Computed values

## hexagonal Zr₅Si₄ (No. 193), neutral V(Si) defect (8-fold site), 36-atom cell, Si-rich
MACE-MPA-0 (machine-learned potential) results
formation energy E_f: 0.93 eV

## monoclinic CuAgSiSSe₂ (No. 4)
DFT (PBEsol) results
electron effective mass: 0.13 m_e

## tetragonal Ti₃VC₂N₂ (No. 123), W(V) defect, 1 in 4
DFT (PBEsol) results
electronic DOS in a window of about ±0.4 eV centered on the Fermi energy: 0.413 states/eV per atom

## SrMg4 (I4/m), (101) surface, 12.8 Å film
hybrid DFT (HSE06) results
WF: 3.47 eV

## AuCoF₆, neutral V(Au) defect in a sheet, 32-atom cell
DFT (PBEsol) results
total magnetic moment per cell: 11 μB
largest local magnetic moment (spin contribution): 1.957 μB

## orthorhombic Cd₄S₃Se (No. 31), (010) facet, 14.4 Å film
r²SCAN+SOC results
remark: doubtful: it includes the strain energy of another functional's geometry
E_surf: 0.39 J m⁻²

## WZ AlAs
r²SCAN+rVV10 results
V/N: 22.7 Å3/atom
experimental value: AlAs (F-43m): volume = 22.67 Å³/atom (diffraction)

## Sc3InAl2N6 (Cm), neutral Al-on-Sc antisite (site 3 of 3), 36-atom cell
HSEsol results
calculated largest energy gap near the Fermi level: 2.550 eV
calculated energy gap between occupied and unoccupied states: 2.550 eV

## orthorhombic In₂TeMoO₈ (No. 65)
DFT (PBEsol) results
modulus of rigidity (Hill average): 72.56 GPa
VRH Young's modulus: 188.4 GPa
Poisson's ratio (Voigt–Reuss–Hill average): 0.298
longitudinal sound speed in the polycrystalline material: 6.273 km/s
aggregate shear-wave velocity VS: 3.364 km/s
θD from the mean sound velocity: 481.4 K

## rhombohedral YPd₄Al₃ (No. 166), neutral V(Al) defect (7-fold site), 32-atom cell
DFT (r2SCAN) results
mean outward NN displacement Δr around the defect: -0.009 Å
largest host-atom relaxation distance: 0.096 Å

## tetragonal ScGeTaO₆ (No. 102), (100) facet, 9.3 Å film
DFT (r2SCAN) results
conduction band minimum below the vacuum level: 4.92 eV

## hexagonal ScTiSnN (No. 186), neutral V(N) defect, 32-atom cell, from the pure elements
DFT (PBEsol) results
formation energy E_f: 4.72 eV

## TaW5 (C2/m)
HISS results
electronic DOS in a window of about ±0.4 eV centered on the Fermi energy: 0.275 states/eV per atom

## tetragonal Pt₄Sn (No. 87), (101) facet, 10.2 Å film
MS0 results
WF: 4.98 eV

## Cr₂PdTe₆, neutral V(Cr) defect in a sheet, 36-atom cell
hybrid DFT (HSE06) results
remark: doubtful: the moment doesn't fit the electron count, so bands are partly filled on this k-mesh
calculated energy gap between occupied and unoccupied states: 0.000 eV
total magnetic moment per cell: 19.71 μB
largest local magnetic moment (spin contribution): 3.327 μB

## CoPt2Cu (P4/mmm), (110) surface, 7.6 Å film
DFT-LDA results
remark: doubtful: it includes the strain energy of another functional's geometry
E_surf: 2.62 J m⁻²

## WPt9In2 (P4/mmm), neutral Pt vacancy (site 2 of 4), 24-atom cell
DFT (PBEsol) results
electronic DOS in a window of about ±0.4 eV centered on the Fermi energy: 0.517 states/eV per atom

## TiTaCr (Imma)
DFT (r2SCAN) results
electronic DOS in a window of about ±0.4 eV centered on the Fermi energy: 0.938 states/eV per atom

## KLiMgO2 (C2/m), (110) surface, 9.5 Å film
hybrid DFT (HSE06) results
calculated band gap Eg: 3.18 eV

## YCuSi (P-6m2), (11-20) surface, 12.2 Å film
TM results
WF: 3.96 eV

## MgPb2Se3 (P-3m1), (10-10) surface, 10.8 Å film
DFT (PBEsol) results
E_surf: 0.53 J m⁻²

## trigonal CoAuAgSn₂ (No. 156), neutral V(Au) defect, 30-atom cell, from the pure elements
SCAN results
remark: doubtful: it includes the strain energy of another functional's geometry
formation energy E_f: 0.65 eV

## Hf2N (Pnnm), (010) surface, 5.4 Å film
optB88-vdW results
electronic DOS in a window of about ±0.2 eV centered on the Fermi energy: 1.179 states/eV per atom

## CsRb3Pd2H8 (P-4)
hybrid DFT (HSE06) results
electron effective mass: 0.97 m_e